Simulation summary

SnTi2B [No. 194] / DFT (r2SCAN) / mean atomic volume 16 Å^3/atom
iron(III) oxyfluoride (FeOF) [No. 38] / r²SCAN+rVV10 / mean atomic volume 12 Å^3/atom
Al3CdZr3 [No. 187] / DFT (r2SCAN) / mean atomic volume 20 Å^3/atom
Ba2PBr [No. 194] / r²SCAN+rVV10 / mean atomic volume 37 Å^3/atom
1T-platinum(IV) selenide [No. 164] / r²SCAN+D4 / mean atomic volume 22 Å^3/atom [experiment: volume 20.18 Å³/atom (diffraction)]
YMoO3 [R3c] / r²SCAN+U / mean atomic volume 13 Å^3/atom
Nb7C3Te8 [No. 164] / DFT (PBE) / mean atomic volume 22 Å^3/atom
Ga7Te8I5 [No. 6] / DFT (r2SCAN) / mean atomic volume 52 Å^3/atom